DFT results

Pb3S6Te2Zn5 in P3m1 by HISS+SOC => volume per atom 26.7 Å^3/atom
Hf2S4Se2Sn in P3m1, at a pressure of 0.5 GPa by rev-vdW-DF2 => volume per atom 23.0 Å^3/atom
AsCdGeP in I2_12_12_1 by PET-OMat-S (machine-learned potential) => volume per atom 24.7 Å^3/atom
S2Se2Sn7Te3 in R-3m, (0001) biaxial strain, ε = -2.4% by GGA-PBEsol => volume per atom 26.8 Å^3/atom
La4NiPt3Sn2 in Cm, (010) biaxial strain, ε = +2% by r²SCAN => volume per atom 25.0 Å^3/atom
FeNi in Pm-3m by vdW-DF-cx => volume per atom 11.1 Å^3/atom [experiment: FeNi (P4/mmm): volume = 11.49 Å³/atom (diffraction)]
cubic perovskite BaBiO3, at a pressure of 8 GPa by PET-OMat-S (machine-learned potential) => volume per atom 16.3 Å^3/atom [experiment: BaBiO3 (C2/m) at ambient pressure: volume = 16.51 Å³/atom (diffraction)]
ordered Hg0.5Mg0.5Te in P6_3mc by GGA-PBEsol => volume per atom 34.0 Å^3/atom